We ran PBEsol+D3(BJ) on Cu₂Si₂S₃O₃ [Pmm2, No. 25] (remark: doubtful: it includes the strain energy of another functional's geometry) and found that its formation energy is -1.01 eV per atom.

We ran TM on CsCl-type CoFe and found that its volume is 11.1 Å³ per atom. As measured, it has a volume of 11.66 Å³/atom (diffraction).